Simulation summary

PdPt3Ge8 [Pm-3m, cubic] / SevenNet-l3i5 (machine-learned potential) / longitudinal speed of sound in a polycrystal 3.248 km/s / transverse speed of sound in a polycrystal 0.771 km/s / elastic Debye temperature 99.34 K
C3Br5AuClN [P21/m] / PET-OMAD-S+D3(BJ) (machine-learned potential) (remark: doubtful: the cell's symmetry or starting geometry may have kept it from a lower structure) / volume 22.8 Å³ per atom
ZrNbMnFe [F-43m] / PET-OMat-S (machine-learned potential) / formation energy -0.13 eV per atom
Sn4Cd2S3Te3 [P3m1, trigonal] / PET-OMat-S (machine-learned potential) / formation energy -0.34 eV per atom
MgTe [R3m, rhombohedral] / r2SCAN+D4 / volume 33.4 Å³ per atom [measured: MgTe (P63mc): volume = 33.00 Å³/atom (diffraction)]
Cs4IrS4 [C2/m, monoclinic], +1.5% [100] uniaxial strain / HLE17 (remark: not the ground state) / net magnetic moment 0.33 μB per atom
Ag3VTe4 [P-43m, cubic] / GGA-PBEsol / lowest optical phonon at the zone centre (negative if imaginary) 35.67 cm⁻¹ / birefringence (extraordinary less ordinary index) 0.000
CaYCu2Ga [Imm2] / r²SCAN / bulk modulus 71 GPa